Computed values

In experiments on the (111) surface of Cu2O (Pn-3m), the ionisation energy is 5.54 eV (cuprite, simple cubic, (111) face, 300 K, photoemission with 6 eV laser light).
Q: What does PBEsol+D3 give for the (111) facet of cuprite (cuprous oxide) (7.4 Å film)?
A: The ionization potential is 5.0 eV.

Task: estimate the PBE result for La₄BiSb(100) [No. 107] (9.4 Å film).
Answer: work function 2.8 eV